{"formula": "hexagonal NbCo5", "sg": "P-62m, no. 189", "xc": "HSE", "remark": "doubtful: the cell isn't fully relaxed", "V/N [Å³ per atom]": 12.4}
{"formula": "trigonal ordered LiBa0.5Ca0.5As", "sg": "P-3m1, no. 164", "xc": "vdW-DF3-opt2", "elastic tensor component C33 [GPa]": 65.59, "elastic tensor component C44 [GPa]": 35.85, "Poisson's ratio (Hill)": 0.195, "longitudinal acoustic velocity (polycrystalline average) [km/s]": 4.625, "vt (polycrystal) [km/s]": 2.847, "θD from elastic constants [K]": 328.3}
{"formula": "tetragonal Ti4TaPd3", "sg": "P4/mmm, no. 123", "xc": "r²SCAN-L", "density of electronic states g(E) within roughly 0.2 eV on either side of the Fermi level [states/eV per atom]": 1.147}
{"formula": "hexagonal CuZnAs", "sg": "P63mc, no. 186", "xc": "SOGGA", "remark": "without LO-TO splitting", "highest phonon wavenumber at q = 0 (without LO–TO splitting) [1/cm]": 242}
{"formula": "ThSi2-type YSi2", "case": "under biaxial strain of +1.5% in the (110) plane", "xc": "GGA-PBEsol", "theoretical bandgap [eV]": 0.00, "expt.": "unstrained YSi2 (phase not stated): band gap 0 eV (metallic, no gap)"}
{"formula": "tetragonal LaB2C2", "sg": "P4/mbm, no. 127", "xc": "MS-B86bl", "V/N [Å³ per atom]": 11.6, "expt.": "volume 11.55 Å³/atom (diffraction)"}
{"formula": "monoclinic AlB3Sb3As", "sg": "Pm, no. 6", "xc": "r²SCAN", "density of electronic states g(E) within roughly 0.2 eV on either side of the Fermi level [states/eV per atom]": 0.047}
{"formula": "Ni2CuAl", "sg": "P4/mmm", "xc": "EAM (force field)", "remark": "doubtful: it relaxed to a cell whose proportions differ from the given one's by over 8%", "GH [GPa]": 31.83, "VRH Young's modulus [GPa]": 82.06, "elastic tensor component C11 [GPa]": 88.32, "elastic tensor component C12 [GPa]": 59.78, "elastic tensor component C13 [GPa]": 51.71, "elastic tensor component C33 [GPa]": 81.83}
{"formula": "hcp Ba", "sg": "P63/mmc, no. 194", "case": "hcp (A3) input geometry", "xc": "DFT-LDA", "V/N [Å³ per atom]": 53.5, "expt.": "Ba (Im-3m): volume 63.44 Å³/atom (300 K, diffraction)"}
{"formula": "tetragonal YCo2BSi", "sg": "I4mm, no. 107", "xc": "DFT-LDA", "formation enthalpy [eV atom⁻¹]": -0.75}
{"formula": "trigonal Ti2TaS5Se", "sg": "P3m1, no. 156", "xc": "HISS", "theoretical bandgap [eV]": 0.00}
{"formula": "tetragonal Ta2Hf2Ru", "sg": "I4/mmm, no. 139", "xc": "r²SCAN", "softest optical mode frequency at q = 0 (negative if unstable) [1/cm]": 78.79}